Formula, Symmetry, Case, measured, Functional, Volume [A^3/atom]
HfSTe, R-3m, -, -, r2SCAN+rVV10, 26.7
Pd6AuPt, P4/mmm, -, -, PET-MAD-S 1.6 (machine-learned potential), 15.3
C3H20N4S10, Fmm2, at p = 1.5 GPa, -, r2SCAN+D3(BJ), 12.3
tetragonal InTe, I4/mcm, -, InTe (Fm-3m): volume 29.22 Å³/atom (diffraction), GGA-PBEsol, 30.5